Simulation summary

As measured, In0.8Ga0.2As (alloy, zinc blende, F-43m) has a band gap of 0.51 eV (film, 300 K, photoluminescence). According to HSE06, rhombohedral ordered In0.8Ga0.2As(11-20) surface (R3m) (4.2 Å thin film) has a computed band gap of 2.22 eV. According to TM, Ga substituting for Al in MgLaPt4Al2 (R-3m) (1 in 8) has a density of states within about 0.4 eV of the Fermi level of 0.390 states/eV per atom. According to r2SCAN+rVV10, Se substituting for I in a sheet of SrHI (1 in 8) has a computed widest gap near the Fermi level of 3.294 eV and a computed gap between filled and empty levels of 0.834 eV. According to HSE06, rhombohedral Mg4RhPd2Au(11-20) surface (R-3m) (4.5 Å thin film) has a work function of 3.78 eV. According to vdW-DF-cx, substitutional tellurium on the arsenic site (site 2 of 2) in trigonal In6PAs2Sb3 (P3m1) (1-in-6 replacement) (remark: doubtful: it includes the strain energy of another functional's geometry) has a substitution energy of 0.06 eV. According to PBEsol, a neutral vacancy on the vanadium sublattice (next to 3 Cr, 7 Mn and 4 V) in trigonal V4Cr2Mn3 (P-3m1) (pure-element reservoirs, 36-atom supercell) has a formation energy of 3.25 eV. At the r2SCAN+rVV10 level, cubic CuAuSn (F-43m) shows a density of states within about 0.4 eV of the Fermi level of 0.335 states/eV per atom. At the PET-OMAD-S (machine-learned potential) level, monoclinic In3GaAl2As2P4 (Cm) shows a volume of 23.6 Å³/atom. According to PBEsol, tetragonal Nb3C2 (P4/mbm) has an elastic constant C33 of 461.7 GPa, an elastic constant C44 of 148.9 GPa, a Poisson's ratio (Hill average) of 0.266, a longitudinal speed of sound in a polycrystal of 7.544 km/s, a transverse speed of sound in a polycrystal of 4.259 km/s and an elastic Debye temperature of 618.9 K. According to HSE12s, a neutral Sc vacancy in Sc2TeS (P63/mmc) (32-atom cell) has a density of states within about 0.4 eV of the Fermi level of 0.329 states/eV per atom. According to GAM, the (10-10) surface of MgYPd (P-62m) (6.4 Å film) has a work function of 3.10 eV. At the MACE-MPA-0 (machine-learned potential) level, orthorhombic Ag6CuPt7 (Amm2) shows a bulk modulus of 141 GPa. At the OFR2 level, orthorhombic LaNi2Pt2Ga6 (Amm2) shows a volume of 15.8 Å³/atom. In experiments on undoped ZnS (zincblende, F-43m), the band gap is 3.8 eV (direct). At the HSE06 level, substitutional beryllium on the zinc site in zinc-blende ZnS (1-in-16 replacement) shows a computed widest gap near the Fermi level of 3.533 eV and a computed gap between filled and empty levels of 3.533 eV. At the PBEsol level, In4AsPSb2 (I-4) shows a longitudinal speed of sound in a polycrystal of 3.883 km/s, a transverse speed of sound in a polycrystal of 2.099 km/s and an elastic Debye temperature of 223.3 K. According to LDA, monoclinic HfZr2Se3Te3 (Cm) has a density of states within about 0.4 eV of the Fermi level of 0.264 states/eV per atom. At the HISS level, monoclinic Mg2ZrO4 (C2/m) shows a computed widest gap near the Fermi level of 6.448 eV and a computed gap between filled and empty levels of 6.448 eV. At the LDA level, substitutional tin on the indium site (site 1 of 4) in rhombohedral ordered InTe0.5Se0.25S0.25 (R3m) (1-in-16 replacement) (remark: doubtful: it includes the strain energy of another functional's geometry) shows a substitution energy of 0.93 eV. According to PBEsol, a neutral vacancy on the cobalt sublattice (next to 2 Al and 10 Co) in hexagonal Co5Al (P-62m) (periodic cell with 36 atoms) has a density of states within about 0.4 eV of the Fermi level of 1.152 states/eV per atom, a spin polarisation near the Fermi level of -54.15 %, a net spin moment of the cell of 39.33 μB and a largest spin moment on one atom of 1.534 μB. According to TPSS, substitutional nitrogen on the oxygen site (site 8 of 9) in monoclinic Pb3ZrTi2O9 (Pm) (x_N = 5.56%) has a net spin moment of the cell of 1 μB and a largest spin moment on one atom of 0.476 μB. At the mBEEF level, tetragonal ZrSnO4 (I41/a) shows a computed band gap of 3.79 eV. According to HSE12s, neutral antisite niobium on the germanium sublattice in tetragonal NbGeAs (P4/nmm) (periodic cell with 24 atoms) has a density of states within about 0.4 eV of the Fermi level of 0.261 states/eV per atom. At the HSE06 level, hexagonal Hf3Ir3GaGe2(10-10) surface (P-62m) (5.6 Å thin film) shows a density of states within about 0.2 eV of the Fermi level of 0.456 states/eV per atom. According to PBEsol, cubic CmO2(110) surface (Fm-3m) (9.5 Å thin film) has a largest spin moment on one atom of 5.724 μB. As measured, CdAs2 (tetragonal, I4122) has a formation enthalpy of -17.5 kJ/mol (298 K). According to LDA, orthorhombic CdAs2 (Pna21) (remark: doubtful: it includes the strain energy of another functional's geometry) has a formation energy of 0.02 eV/atom. According to mBJ, tetragonal LiHg2TlS4 (I-42m) has a computed widest gap near the Fermi level of 1.343 eV and a computed gap between filled and empty levels of 1.343 eV. At the r2SCAN level, Ga4SnSb2Te (Fmm2) shows a bulk modulus of 47 GPa. At the r2SCAN+D3(BJ) level, a neutral vacancy on the oxygen sublattice (site 3 of 3) in orthorhombic ordered Hf0.25Zr0.75O2 (C222) (pure-element reservoirs, 36-atom supercell) (remark: doubtful: it includes the strain energy of another functional's geometry) shows a formation energy of 6.82 eV. At the r2SCAN+SOC level, hexagonal IrPd5 (P-6m2) shows a density of states within about 0.2 eV of the Fermi level of 1.806 states/eV per atom. At the HSE06 level, tetragonal SrMgPt2Sn(100) surface (I-4m2) (6.5 Å thin film) shows a work function of 3.53 eV. At the PBEsol level, substitutional gallium on the tin site in rhombohedral TlSnCl3 (R3c) (1-in-6 replacement) shows a lattice constant a of 7.512 Å, a lattice constant c of 18.84 Å, a mean distance from the doped site to its 3 nearest neighbours of 2.573 Å and a change in volume per atom of -2.182 %. According to LDA, hexagonal SrIrZn2 (P63/mmc) has a density of states within about 0.4 eV of the Fermi level of 0.509 states/eV per atom.